Simulation summary

| crystal | symmetry | system | theory | remark | calculated bandgap [eV] | measured |
|---|---|---|---|---|---|---|
| TaS2 | #42 | lattice parameters set to TaSe2 values | rev-vdW-DF2 | - | 0.00 | - |
| C4H4O2 | #4 | - | evGW@r²SCAN | - | 7.99 | - |
| Ni7Cu2 | #162 | - | HSE | doubtful: the cell isn't fully relaxed | 0.00 | - |
| ZnCd4S4Se | #1 | - | TASK | - | 2.53 | - |
| HfRhPb | #62 | uniaxial strain ε = -0.75% along [100] | HSE | - | 0.00 | - |
| C46H54Si2 | #2 | under 2 GPa pressure | HSE06+D3(BJ) | - | 1.62 | - |
| Hf2TaV3C4 | #164 | - | mBEEF | - | 0.00 | - |
| HgSnAs2 | #8 | - | HSE | - | 0.00 | - |
| gamma-CsPbI3 | - | (001) biaxial strain, ε∥ = +1.5%, ε⊥ = 0 | HSE | - | 3.22 | - |
| Li2TeCl6 | #162 | - | rev-vdW-DF2 | - | 2.63 | - |
| inverse perovskite Ca3SnO | - | biaxial ε∥ = +0.75%, (110) plane | GW (G0W0@r²SCAN) | - | 0.78 | - |
| CH7F5N6O2S | #2 | - | HSE06+D3(BJ) | - | 5.15 | - |
| RaSrSTe | #160 | lattice parameters set to BaSrSTe values | HSE | - | 2.40 | - |
| CBr2O4 | #33 | - | HSE | - | 3.46 | - |
| SnMgS2 | #122 | - | GGA-PBEsol | - | 0.52 | - |
| Ba2Zn2AsSbF2 | P4mm | - | CAM-B3LYP | - | 2.73 | - |
| MgCl2 | - | sheet, biaxial strain ε∥ = +1% | HSE12s | - | 7.62 | - |
| TeO2 | #15 | - | DD-RSH-CAM | - | 4.56 | TeO2 (P43212): band gap 3.69 eV (powder, 295 K, diffuse reflectance) |
| Co7Ge3Si | #187 | - | r²SCAN | - | 0.00 | - |
| GeC | #156 | - | MS-PBEl | - | 2.13 | - |
| La3YLu2O9 | #156 | - | TASK | - | 4.99 | - |
| In4CaBi2 | C2/m | on the lattice of Li4CaBi2 | GGA-PBEsol | - | 0.00 | - |
| C3S8 | #2 | under 3 GPa pressure | HSE06+D3(BJ) | - | 1.88 | - |
| Cs4Au2PBi | #38 | lattice parameters set to Cs4Ag2PBi values | WC | - | 0.88 | - |